## NaInSe$_2$ (space group R-3m), sulfur dopant on a selenium site (S$_{\mathrm{Se}}$), 1 in 14
DFT (PBEsol) results
unit-cell edge length a: 3.955 angstrom
lattice constant c: 20.81 angstrom
doped-site bond distance d$_{avg}$, averaged over the 6 nearest neighbours: 2.810 angstrom
relative change in volume per atom: -0.917 %

## ZrCr$_3$Al$_2$C$_2$ (space group P3m1), manganese dopant on a chromium site (Mn$_{\mathrm{Cr}}$) (site 1 of 3), 1 in 12
DFT (PBEsol) results
unit-cell edge length a: 2.937 angstrom
lattice constant c: 13.11 angstrom
doped-site bond distance d$_{avg}$, averaged over the 3 nearest neighbours: 1.928 angstrom
relative change in volume per atom: 0.489 %

## CuPt-ordered Ga$_{0.5}$Al$_{0.5}$As
DFT (PBE) results
unit-cell edge length a: 4.067 angstrom
lattice constant c: 19.92 angstrom

## IrCu3Al8 (space group C222), Zn substituting for Al (next to 11 Al, 2 Cu and 2 Ir), 3.12% Zn
DFT (PBE) results
unit-cell edge length a: 4.930 angstrom
doped-site bond distance d$_{avg}$, averaged over the 15 nearest neighbours: 2.963 angstrom
relative change in volume per atom: -0.031 %

## SnSi$_2$Ge$_3$ (space group Cm)
DFT (PBEsol) results
unit-cell edge length a: 13.38 angstrom
b-axis length: 4.048 angstrom
lattice constant c: 11.47 angstrom

## SiO2 (space group C2), Al substituting for Si (site 3 of 4), 25% Al
DFT (PBEsol) results
unit-cell edge length a: 7.988 angstrom
b-axis length: 12.12 angstrom
lattice constant c: 4.945 angstrom
doped-site bond distance d$_{avg}$, averaged over the 4 nearest neighbours: 1.748 angstrom
relative change in volume per atom: 6.276 %

## CrAuS2 (space group R-3m, no. 166)
DFT (PBEsol) results
unit-cell edge length a: 3.451 angstrom
lattice constant c: 21.25 angstrom
measured: a = 3.502, c = 21.531 Å (powder X-ray diffraction)

## CoCu2Al (space group P4mm)
DFT (PBEsol) results
unit-cell edge length a: 2.902 angstrom
lattice constant c: 5.460 angstrom

## Li$_2$TaSbN$_4$ (space group C2/m)
DFT (LDA) results
unit-cell edge length a: 10.19 angstrom
b-axis length: 3.071 angstrom
lattice constant c: 5.419 angstrom
ρ: 7.391 g/cm3
mean nearest-neighbour distance: 2.120 angstrom
β (conventional cell): 99.20 deg

## half-Heusler TaFeSb (space group F-43m)
DFT (r2SCAN) results
unit-cell edge length a: 5.917 angstrom
ρ: 11.50 g/cm3
mean nearest-neighbour distance: 2.562 angstrom
mean interatomic distance between antimony and its 4 nearest neighbouring atoms: 2.562 angstrom
measured: a = 5.938 Å (cubic half-Heusler, ceramic, powder XRD)

## Y$_2$Al$_3$SnSi (space group Cm), antimony dopant on a tin site (Sb$_{\mathrm{Sn}}$), 1 in 4
DFT (PBEsol) results
unit-cell edge length a: 10.39 angstrom
b-axis length: 4.096 angstrom
lattice constant c: 6.809 angstrom
doped-site bond distance d$_{avg}$, averaged over the 9 nearest neighbours: 2.950 angstrom
relative change in volume per atom: -0.027 %

## IrPt3Ge2Si2 (space group Pm), As substituting for Ge (next to 2 Ge, 1 Ir and 5 Pt), 25% As
DFT (PBE) results
unit-cell edge length a: 5.641 angstrom
b-axis length: 3.678 angstrom
lattice constant c: 6.145 angstrom
doped-site bond distance d$_{avg}$, averaged over the 8 nearest neighbours: 2.717 angstrom
relative change in volume per atom: 0.825 %

## ordered Mg$_{0.5}$Zn$_{0.5}$O (space group P3m1), gallium dopant on a zinc site (Ga$_{\mathrm{Zn}}$) (site 3 of 3), 1 in 9
DFT (PBEsol) results
unit-cell edge length a: 3.237 angstrom
lattice constant c: 15.81 angstrom
doped-site bond distance d$_{avg}$, averaged over the 4 nearest neighbours: 1.893 angstrom
relative change in volume per atom: 0.627 %

## PtNi3 (space group Cmmm), Cu substituting for Ni (next to 8 Ni and 4 Pt), 16.7% Cu
DFT (PBEsol) results
unit-cell edge length a: 5.108 angstrom
b-axis length: 7.104 angstrom
lattice constant c: 2.615 angstrom
doped-site bond distance d$_{avg}$, averaged over the 12 nearest neighbours: 2.560 angstrom
relative change in volume per atom: 0.896 %

## WPtNi (space group Imm2)
DFT (PBEsol) results
unit-cell edge length a: 2.714 angstrom
b-axis length: 3.761 angstrom
lattice constant c: 7.988 angstrom
ρ: 17.82 g/cm3
mean nearest-neighbour distance: 2.625 angstrom
closest atom–atom distance: 2.617 angstrom

## CdMg$_4$SeTe$_4$ (space group R-3m), antimony dopant on a tellurium site (Sb$_{\mathrm{Te}}$) (next to 3 Cd and 3 Mg), 1 in 12
DFT (r2SCAN) results
unit-cell edge length a: 4.139 angstrom
lattice constant c: 51.58 angstrom
doped-site bond distance d$_{avg}$, averaged over the 6 nearest neighbours: 2.969 angstrom
relative change in volume per atom: -0.161 %

## Mg$_4$AsCl$_5$ (space group P-62m)
DFT (r2SCAN) results
unit-cell edge length a: 7.465 angstrom
lattice constant c: 5.146 angstrom
ρ: 2.336 g/cm3
mean nearest-neighbour distance: 2.518 angstrom
mean interatomic distance between chlorine and its 3 nearest neighbouring atoms: 2.533 angstrom

## ordered Ta$_{0.5}$Nb$_{0.5}$C (space group C2/m)
DFT (r2SCAN) results
unit-cell edge length a: 10.49 angstrom
b-axis length: 3.161 angstrom
lattice constant c: 5.482 angstrom
β (conventional cell): 100.1 deg

## ordered RuP$_{0.5}$Sb$_{0.5}$ (space group Pmn2$_1$), selenium dopant on a phosphorus site (Se$_{\mathrm{P}}$), 12.5% Se
DFT (PBE) results
unit-cell edge length a: 3.221 angstrom
b-axis length: 6.377 angstrom
lattice constant c: 6.289 angstrom
doped-site bond distance d$_{avg}$, averaged over the 6 nearest neighbours: 2.577 angstrom
relative change in volume per atom: 1.469 %

## Lu$_2$IrAgBi$_2$ (space group R3m), platinum dopant on a silver site (Pt$_{\mathrm{Ag}}$), 1 in 4
DFT (PBEsol) results
unit-cell edge length a: 4.666 angstrom
lattice constant c: 22.85 angstrom
doped-site bond distance d$_{avg}$, averaged over the 8 nearest neighbours: 2.858 angstrom
relative change in volume per atom: -0.787 %

## CdHgSe2 (space group P3m1), Al substituting for Cd, 1 in 9
DFT (PBEsol) results
unit-cell edge length a: 4.344 angstrom
lattice constant c: 6.989 angstrom
doped-site bond distance d$_{avg}$, averaged over the 4 nearest neighbours: 2.447 angstrom
relative change in volume per atom: -0.424 %

## WC-type TaN, carbon dopant on a nitrogen site (C$_{\mathrm{N}}$), 1 in 18
DFT (r2SCAN) results
unit-cell edge length a: 2.943 angstrom
lattice constant c: 2.883 angstrom
doped-site bond distance d$_{avg}$, averaged over the 6 nearest neighbours: 2.223 angstrom
relative change in volume per atom: 0.382 %

## W2S3Se (space group Pmn21), Bi substituting for Se, 1 in 4
PBE+D3(BJ) results
unit-cell edge length a: 3.174 angstrom
b-axis length: 12.71 angstrom
lattice constant c: 5.521 angstrom
doped-site bond distance d$_{avg}$, averaged over the 3 nearest neighbours: 2.876 angstrom
relative change in volume per atom: 2.741 %

## Pd$_4$S (space group P-42$_1$c), selenium dopant on a sulfur site (Se$_{\mathrm{S}}$), 1 in 8
DFT (r2SCAN) results
unit-cell edge length a: 5.166 angstrom
lattice constant c: 5.625 angstrom
doped-site bond distance d$_{avg}$, averaged over the 8 nearest neighbours: 2.485 angstrom
relative change in volume per atom: 0.796 %